Task: estimate the r2SCAN result for a neutral missing germanium atom (v(Ge)) (site 4 of 12) in rhombohedral Ge6C (R3m) (C-rich environment, 42 atoms per supercell).
Answer: ΔE_f 2.48 eV

Task: estimate the WC result for the tetragonal MgNiSi(100) surface (P4/nmm) (film thickness 3.8 Å).
Answer: electronic density of states near the Fermi level (within about 0.2 eV) 0.687 states/eV per atom

Task: estimate the SG4 result for neutral lanthanum on the zinc site (La(Zn)) (14-fold site) in tetragonal La4PtZn3 (P4/mmm) (supercell of 32 atoms).
Answer: electronic density of states near the Fermi level (within about 0.4 eV) 0.927 states/eV per atom

Q: What does r2SCAN give for aluminum at the arsenic position (Al(As)) in hexagonal Ti2CAs (P6_3/mmc) (with 12.5% aluminum)?
A: The lattice constant a is 3.168 Å, the cell parameter along the c axis is 12.24 Å, the average distance from the dopant site to its 6 nearest neighbors is 2.715 Å and the atomic volume change ΔΩ/Ω_0 is 0.283 %.

Task: estimate the r2SCAN+SOC result for tetragonal MgZrGa2 (P4/mmm).
Answer: electronic density of states near the Fermi level (within about 0.4 eV) 0.296 states/eV per atom

Q: What does HSE06 give for the hexagonal HfIrGe(11-20) surface (P6_3mc) (film thickness 10.6 Å)?
A: The computed band gap is 0.00 eV.
Experiment gives bulk HfIrGe (Pnma) a band gap of 0 eV (a metal, no gap).

Q: What does r2SCAN give for Cs2LiSb (Cmcm)?
A: The lattice constant a is 11.74 Å, the lattice parameter b is 8.850 Å, the cell parameter along the c axis is 6.783 Å, the ρ is 3.719 g/cm^3, the mean NN distance is 3.295 Å and the mean separation ⟨d⟩ between cesium and its 15 closest neighbors is 4.271 Å.

Task: estimate the SCAN result for Nb6InGa (Pm-3) (remark: doubtful: it includes the strain energy of another functional's geometry).
Answer: heat of formation -0.18 eV/atom

Q: What does SOGGA give for a neutral Ga vacancy (site 1 of 3) in In4Ga3Sb7 (Cm) (42-atom cell)?
A: The computed gap between the highest occupied and lowest unoccupied levels is 0.000 eV.

Q: What does HSE12s give for the trigonal Cd6S2Se3Te(10-10) surface (P31m) (film thickness 6.4 Å)?
A: The computed band gap is 2.69 eV.

Q: What does PBEsol give for a neutral missing nitrogen atom (v(N)) (next to 1 Mg and 3 Sc) in tetragonal MgSc6SnN8 (P-42m) (supercell of 32 atoms) (remark: doubtful)?
A: The net magnetic moment of the simulation cell (spin only) is 0.052 μ_B and the maximum spin magnetic moment on a single atom is 0.003 μ_B.

Task: estimate the PBEsol result for the (11-20) surface of In4P3As (R3m) (4.2 Å film).
Answer: computed band gap 1.66 eV

Q: What does PBEsol give for the cubic TiTaMnIr(110) surface (F-43m) (film thickness 4.3 Å)?
A: The computed band gap is 0.00 eV.

Q: What does PBEsol give for the orthorhombic Sr3SSe2(010) surface (Immm) (film thickness 12.3 Å)?
A: The ionization potential is 4.51 eV.

Q: What does BLYP+D3 give for a 2D form of ordered In0.5Ga0.5Cl3?
A: The ionization potential is 7.71 eV.

Task: estimate the MS0 result for tetragonal Y2SiSe (I4_1/amd) (remark: doubtful: it includes the strain energy of another functional's geometry).
Answer: heat of formation -1.41 eV/atom

Task: estimate the HSE06 result for the (100) surface of HfRh2Al5 (I4/mmm) (6.1 Å film).
Answer: computed band gap 0.00 eV

Q: What does LDA give for monoclinic Sn2Si6C2Ge5P (Cm) (dopants on mutually distant sites)?
A: The electronic density of states near the Fermi level (within about 0.4 eV) is 0.176 states/eV per atom.

Q: What does rVV10 give for a 2D form of monoclinic Ti2Pt3S5Se5 (Cm) (N = 2 layers) (remark: doubtful)?
A: The ionization potential is 5.89 eV.

Task: estimate the PBEsol result for the orthorhombic ordered Ga0.5Al0.5N(100) surface (Pna2_1) (film thickness 8.2 Å).
Answer: ionization potential 5.72 eV

Task: estimate the HSEsol result for a 2D form of TiCl3.
Answer: maximum spin magnetic moment on a single atom 0.887 μ_B

Task: estimate the r2SCAN result for iron at the nickel position (Fe(Ni)) in B20 NiSi (on 1 of 16 sublattice sites).
Answer: ΔE_sub -0.32 eV

Task: estimate the r2SCAN result for the trigonal Mn2Rh3Sb(10-10) surface (P-3m1) (film thickness 3.8 Å).
Answer: electronic density of states near the Fermi level (within about 0.2 eV) 0.701 states/eV per atom, spin polarisation in the vicinity of the Fermi level 10.00 % and maximum spin magnetic moment on a single atom 4.185 μ_B

Q: What does HSE12s give for Cu2TiTe3 (P21/m) (remark: doubtful)?
A: The computed band gap is 0.40 eV.